First-principles data

With r2SCAN meta-GGA, we obtain for a nanosheet of Zr<sub>2</sub>NbSe<sub>6</sub> an electron work function of 5.18 eV.
With optB88-vdW, we obtain for Sb substituting for Sn in Ba3Pt4Sn4 in I-43m (25% Sb) a DOS within ~0.4 eV of E<sub>F</sub> of 0.550 states/eV per atom.
Calculations on the (100) surface of In3PAs2 in Imm2 (6.4 Å film) with HSE06 hybrid DFT yield a valence band maximum below the vacuum level of 5.40 eV.
With HSE06 hybrid DFT, we obtain for the Fe<sub>3</sub>AlSi<sub>2</sub> (110) surface in P4/mmm (film thickness 3.9 Å) an electron work function of 4.45 eV.
Calculations on the HfTiN (11-20) surface in P3m1 (film thickness 9.3 Å) with HSE06 hybrid DFT (remark: doubtful: it includes the strain energy of another functional's geometry) yield a surface energy σ of 2.34 J/m².
With rev-vdW-DF2, we obtain for the BaSrTe<sub>2</sub> (110) surface in P4/mmm (film thickness 13.6 Å) an E<sub>vac</sub> − E<sub>CBM</sub> of 2.84 eV.
Calculations on the MnCo<sub>4</sub>Pd (110) surface in P2/m (film thickness 6.6 Å) with HSE06 hybrid DFT yield a calculated band gap of 0.00 eV.
Calculations on the L12 VPd<sub>3</sub> (111) surface (film thickness 4.4 Å) with HSE06 hybrid DFT yield a DOS within ~0.2 eV of E<sub>F</sub> of 0.327 states/eV per atom, a spin polarization around the Fermi energy of 67.77 % and a maximum local spin moment of 2.047 Bohr magnetons.
Calculations on substitutional Si on the Bi site (SiBi) in indium monobismuthide in P4/nmm (dopant: Si, 12.5%) with DFT (PBEsol) yield a cell parameter a of 4.846 Å, a c of 4.792 Å, an average distance from the impurity site to the 4 nearest atoms of 2.861 Å and a change in average atomic volume of -3.605 %.
Calculations on the Ni<sub>5</sub>CuAl<sub>4</sub> (110) surface in P4/mmm (film thickness 6.1 Å) with HSE06 hybrid DFT (remark: doubtful: it includes the strain energy of another functional's geometry) yield a surface energy σ of 1.73 J/m².
Calculations on a nanosheet of VSnPtSe<sub>6</sub> in Cm (2L) with HSEsol (remark: doubtful: the run may have ended in a false, metastable or unconverged electronic or spin state) yield a calculated band gap of 0.00 eV.
With r2SCAN meta-GGA, we obtain for Nb<sub>4</sub>B<sub>2</sub>SnAs in P-6m2 a cell parameter a of 3.348 Å, a c of 12.93 Å, a ρ of 7.766 g/cm^3, an average nearest-neighbor distance ⟨d<sub>NN</sub>⟩ of 2.407 Å and a minimum nearest-neighbour distance of 2.266 Å.
With DFT-LDA, we obtain for a (110) film of MnFe2PdNi2 (about 7 Å thick (on the ordered crystal's own axes), with Pt for the outermost Mn) an electron work function of 4.90 eV.
Calculations on Ti<sub>2</sub>WMoC<sub>4</sub> in C2/m with r2SCAN meta-GGA yield a cell parameter a of 10.23 Å, a length of lattice vector b of 3.059 Å, a c of 5.302 Å, a ρ of 8.602 g/cm^3, an average nearest-neighbor distance ⟨d<sub>NN</sub>⟩ of 2.164 Å and a conventional-cell β of 99.93 deg.
Experimentally, undoped SbSI (paraelectric, Pnma) has an optical gap of 1.95 eV (300 K, optical absorption edge). Calculations on substitutional Te on the I site (TeI) in antimony sulphoiodide in C2/m (1 out of 12) with DFT-LDA yield a calculated largest eigenvalue gap in the neighborhood of the Fermi level of 0.997 eV and a calculated HOMO-LUMO gap of 0.000 eV.
With r2SCAN meta-GGA, we obtain for the TaMnFeSn (110) surface in F-43m (film thickness 10.7 Å) an electron work function of 4.57 eV.
With PET-MAD-S 1.6 (machine-learned potential), we obtain for the neutral Ca vacancy (VCa) in CaLa<sub>3</sub>Se<sub>4</sub> in Pm-3m (supercell size: 32 atoms, reference: pure elements) a ΔE<sub>f</sub> of 1.43 eV.
Calculations on a (11-20) film of RuCo2PtAl4 (about 8 Å thick ({110} on the underlying cubic axes), with Si for the outermost Al) with HSE06 hybrid DFT yield a calculated band gap of 0.00 eV.
Measurements on undoped RbPb2Br5 (I4/mcm) find an optical gap of 3.47 eV (polarized optical absorption edge). Calculations on the neutral Pb vacancy (VPb) in RbPb<sub>2</sub>Br<sub>5</sub> in I4/mcm (32-atom supercell) with DFT (PBEsol) yield a calculated largest eigenvalue gap in the neighborhood of the Fermi level of 1.438 eV and a calculated HOMO-LUMO gap of 1.438 eV.
With B3LYP, we obtain for Cd substituting for Ag in AgNCO in R-3 (8.33% Cd) (remark: doubtful: the cell isn't fully relaxed) a calculated largest eigenvalue gap in the neighborhood of the Fermi level of 1.623 eV, a calculated HOMO-LUMO gap of 1.389 eV, a M<sub>tot</sub> per cell of 1 Bohr magnetons and a maximum local spin moment of 0.236 Bohr magnetons.
Calculations on HfPd<sub>2</sub>Au in P4/mmm with MS-B86bl yield a DOS within ~0.4 eV of E<sub>F</sub> of 0.324 states/eV per atom.
With HSE12s, we obtain for TiMoSi in P31m a DOS within ~0.4 eV of E<sub>F</sub> of 0.585 states/eV per atom.
Calculations on the Ti<sub>3</sub>Cr<sub>2</sub>N<sub>5</sub> (001) surface in Immm (film thickness 14.6 Å) with r2SCAN meta-GGA yield a DOS within ~0.2 eV of E<sub>F</sub> of 0.347 states/eV per atom, a spin polarization around the Fermi energy of -19.10 % and a maximum local spin moment of 2.649 Bohr magnetons.
Calculations on Mn substituting for Fe in FeB4O7 in Cmcm (1 in 4) with HSE06 hybrid DFT yield a calculated HOMO-LUMO gap of 3.916 eV, a M<sub>tot</sub> per cell of 17 Bohr magnetons and a maximum local spin moment of 4.596 Bohr magnetons.